Within PBEsol, Cd₂Te₃Zn (I4̄m2, no. 119) (remark: without LO-TO splitting) is found to have a highest zone-center phonon frequency of 173 cm-1.
Measurements on BeTe (F-43m) find a highest zone-centre phonon of 461 cm⁻¹ (film, Raman scattering). Within PBEsol, zinc-blende beryllium telluride (remark: without LO-TO splitting) is found to have a highest zone-center phonon frequency of 472 cm-1.
Within PBE, AlB2-type molybdenum diboride (at a pressure of 20 GPa) (remark: without LO-TO splitting) is found to have a highest zone-center phonon frequency of 896 cm-1.
Experiment gives NaCl (Fm-3m) a highest zone-centre phonon of 164 cm⁻¹ (film, far-infrared transmission). Within r²SCAN, NaCl (common salt) (+1.5% biaxial strain parallel to (001), zero out-of-plane strain) (remark: without LO-TO splitting) is found to have a highest zone-center phonon frequency of 184 cm-1.
AgAl (P6̄m2, no. 187) was studied in PBE (remark: without LO-TO splitting), where its highest zone-center phonon frequency equals 249 cm-1.
NiPtRu₂ (P6̄m2, no. 187) was studied in PBEsol (remark: without LO-TO splitting), where its highest zone-center phonon frequency equals 268 cm-1.
Within r²SCAN, AlB2-type yttrium diboride (+1.5% biaxial strain parallel to (101̄0), zero out-of-plane strain) (remark: without LO-TO splitting) is found to have a highest zone-center phonon frequency of 605 cm-1.
Within MACE-MPA-0 (machine-learned potential), Cu₂NiRu (I4/mmm, no. 139) (remark: without LO-TO splitting) is found to have a highest zone-center phonon frequency of 247 cm-1.
Within PBEsol, Ca3PCl3 (Pm-3m) (-3% biaxial strain in the (001) plane) (remark: without LO-TO splitting) is found to have a highest zone-center phonon frequency of 328 cm-1.
Within PBEsol, CoAsS (cobalt arsenide sulfide) (P2₁3, no. 198) (remark: without LO-TO splitting) is found to have a highest zone-center phonon frequency of 392 cm-1.
Within PBEsol, hexagonal trisodium antimonide (remark: without LO-TO splitting) is found to have a highest zone-center phonon frequency of 197 cm-1.
Within PBEsol, CuIr (P4/mmm, no. 123) (remark: without LO-TO splitting) is found to have a highest zone-center phonon frequency of 252 cm-1.